USn2 intermetallic [Cmmm, No. 65] by DFT (r2SCAN) -> theoretical band gap 0.00 eV
Ni15Si24Bi [P3m1], (0001) surface, no spin by DFT (r2SCAN) -> surface formation energy 0.92 J/m²
IrSb7Te16F48 [P1] by r2SCAN+rVV10 (remark: the magnetic order is undecided) -> net spin moment 0.03 Bohr magnetons per atom
niobium zinc nitride Nb3ZnN [Cmcm, No. 63] by DFT (r2SCAN) -> net spin moment 0.00 Bohr magnetons per atom
langasite Ba3Fe3TaSi2O14 by hybrid DFT (HSE06) (remark: the magnetic order is undecided) -> maximum local magnetic moment 3.84 μB, volume magnetization μ0M 0.17 T, energy of the lowest non-ferromagnetic order relative to the ferromagnetic state -16 meV per magnetic atom
Hf4Rh5Ir [Cmmm], (010) surface by DFT (r2SCAN) -> vacuum work function 4.15 eV
copper mercury gallium sulfide CuHg2GaS4 [Pmn21, No. 31] by r2SCANh -> theoretical band gap 0.93 eV
YSbSe3 [Pnma, No. 62], (001)-oriented surface by r2SCAN+rVV10 -> IE (semilocal DFT) 5.54 eV, EA (semi-local DFT) 4.59 eV
NaRh2Sb [Fm-3m] by r2SCAN+rVV10 -> bulk elastic modulus 149 GPa
yttrium bismuth oxide YBiO3 [R3c, No. 161] by r2SCAN+rVV10 -> E_f -2.59 eV/atom
calcium copper molybdenum sulfide Ca7Cu16MoS16 [C2/m, No. 12] by DFT (r2SCAN) -> density 4.67 g cm⁻³, decomposition energy (negative if stable) 92 meV/atom, cohesion energy 4.20 eV/atom
Sb(TeO3)Cl [Pnma, No. 62], element: Te by r2SCAN, with a core hole -> average Te 3d5/2 binding energy (core-hole method) 575.15 eV, range of Te 3d5/2 core-level binding energies across sites 0.00 eV
La17TiSn6O36 [P1], (101) surface by DFT (r2SCAN) -> surface formation energy 0.74 J/m²
HoCo4Ni intermetallic [P-6m2, No. 187] by DFT (r2SCAN) -> atomic volume 13.5 Å3/atom
Be2Si2AsP3 [C2], Rh on Si's site by the study of a defect (r2SCAN, against HSE06's band edges) -> defect formation energy at mid-gap under the most favorable growth conditions 2.16 eV, ΔHf of the defect at EF = E_VBM + Eg/2 on its energetically preferred site, in its most favorable growth limit 2.16 eV
cesium barium iodide Cs4BaI6 [R-3c, No. 167] by r2SCAN+rVV10 -> E_f -1.85 eV/atom
SrCu2Sn2 intermetallic [C2/m, No. 12], (40-1)-oriented surface by r2SCAN+rVV10 -> surface formation energy 0.79 J/m²
zirconium germanide Zr3Ge [P42/n, No. 86], C_i by DFT (r2SCAN) -> Eb of one added C atom 0.69 eV, effective volume of one added carbon atom 4.3 Å^3, change in total magnetic moment of the cell on adding one C atom 0.36 μB
Sc5GeTe4 [I4/m] by r2SCAN+rVV10 -> bulk elastic modulus 68 GPa
zinc oxide ZnO [F-43m, No. 216] by DFT (r2SCAN) -> atomic volume 11.8 Å3/atom; vs measured: ZnO (P63mc): volume = 11.90 Å³/atom (298 K, diffraction)
copper indium gallium selenide Cu2InGaSe4 [I-4, No. 82] by DFT (r2SCAN) -> E_f -0.56 eV/atom
copper nickel oxide CuNi3O6 [Cmmm, No. 65] by DFT (r2SCAN) -> density 6.13 g cm⁻³, decomposition energy (negative if stable) 37 meV/atom, cohesion energy 4.42 eV/atom, total density of states (TDOS) at EF 0.16 per eV per atom
Sc2GeSe [R-3m], (10-17) surface by r2SCAN+rVV10 -> vacuum work function 4.34 eV
niobium tungsten silicide Nb4WSi3 [I4/mcm, No. 140], (101)-oriented surface by DFT (r2SCAN) -> vacuum work function 4.05 eV